We ran PBE+D2 on trigonal TiO2 [P3221, No. 154] (ε_biax = +0.8% in the (0001) plane) and found that its volume is 19.9 Å³ per atom. Experiment gives unstrained TiO2 (P42/mnm) a volume of 10.41 Å³/atom (diffraction).
When CaSnZr2O6 [P4/mmm] is calculated with HSE06@PBE, the theoretical band gap is 4.05 eV.
We ran PBEsol on Mg4ZrTiO8 [C2/m] and found that its volume is 11.2 Å³ per atom.
When HfTi3O8 [P-42m] is calculated with r2SCAN, the energy of formation is -3.35 eV per atom.
We ran PBE on tetragonal Co2PdPtCu4 [P4mm, No. 99] and found that its net moment is 0.48 μB per atom.
We ran PBE on tetragonal Zn4SSeTe2 [P4/mmm, No. 123] and found that its energy of formation is -0.24 eV per atom.
When trigonal SnSeTe [P3m1, No. 156] (at 2 GPa) is calculated with PBE+rVV10L, the density of states at the Fermi level is 0.513 states/eV per atom and the mean Fermi velocity is 6.711 10⁵ m/s.
We ran r2SCAN on Rb2Co3ZrF12 [R-3m] and found that its theoretical gap between filled and empty bands at the mesh's k-points, which can be wider than the band gap (0 if under 0.1 eV) is 1.73 eV.
We ran PBE on trigonal Ti3Ta5C4 [P3m1, No. 156] (under uniaxial strain of -1% in the [0001] direction) (remark: doubtful: the average over energy may be far from the value at the Fermi level itself, and can even change the other way) and found that its density of states within about 0.4 eV of the Fermi level is 0.616 states/eV per atom.
We ran EAM (force field) on tetragonal Fe4Pd [I4/mmm, No. 139] and found that its shear modulus (Hill average) is 69.59 GPa and its Young's modulus (Hill average) is 184.1 GPa.
When tetragonal ZrTiN2 [P4/mmm, No. 123] is calculated with WC, the volume is 10.8 Å³ per atom.
When monoclinic Ag2PbO2 [C2/c, No. 15] (ε_biax = -1.5% in the (001) plane) is calculated with r2SCAN, the lattice constant a is 8.543 Å, the lattice constant b is 8.767 Å, the lattice constant c is 6.071 Å, the density is 8.668 g/cm³, the mean distance to the nearest neighbour is 2.124 Å and the shortest distance from Ag to its first shell of neighbours is 2.094 Å. As measured, Ag2PbO2 (C2/c) has b = 8.704 Å (crystal structure refinement, on the paper's own axes).
When cubic AgMgAuSn [F-43m, No. 216] (lattice fixed to that of LiMgAuSn) is calculated with LDA (VWN), the density of states within about 0.2 eV of the Fermi level is 0.292 states/eV per atom and the mean Fermi velocity is 8.897 10⁵ m/s.
We ran PBE on trigonal GeHfO4 [P-3m1, No. 164] (P3m1 chemical order, 25% hetero-pairs) (remark: doubtful: it includes the strain energy of another functional's geometry) and found that its energy relative to the P-6m2 order is 92.43 meV/atom.
We ran PET-OMat-S (machine-learned potential) on In2AlAs3 [Imm2] (on the lattice of In2GaAs3) (remark: without LO-TO splitting) and found that its top optical phonon is 324 cm⁻¹.
We ran PET-MAD-S 1.6 (machine-learned potential) on monoclinic AlGa3N4 [Pm, No. 6] and found that its volume is 11.1 Å³ per atom.
We ran rVV10 on monoclinic ZnWO4 [C2/c, No. 15] and found that its theoretical smallest direct gap is 3.306 eV.
When rhombohedral InAlAs2 [R3m, No. 160] (at 8 GPa) is calculated with HSE06@PBE, the theoretical smallest direct gap is 1.919 eV.
When LaYO3 [P3m1] (+1.5% uniaxial strain along [0001]) is calculated with PBEsol, the lowest optical phonon at the zone centre (negative if imaginary) is 116.8 cm⁻¹.
We ran SevenNet-0+D3(BJ) (machine-learned potential) on rhombohedral InGaS2 [R3m, No. 160] (remark: without LO-TO splitting) and found that its top optical phonon is 318 cm⁻¹.
We ran mBJ on cubic CsRbCd2F6 [Fm-3m, No. 225] (under uniaxial strain of +1% in the [111] direction) (remark: doubtful) and found that its hole mass (harmonic mean over directions) is 1.245 m_e.
When K2NiGe2O6 [C2221] is calculated with PBE+U, the lattice constant a is 6.460 Å, the lattice constant b is 10.19 Å and the lattice constant c is 10.84 Å.
We ran PBE on trigonal CdMgO2 [P3m1, No. 156] (remark: doubtful) and found that its static permittivity is 8.6.
We ran r2SCAN on rhombohedral NaLiNb2O6 [R3, No. 146] and found that its hole mass (harmonic mean over directions) is 2.782 m_e.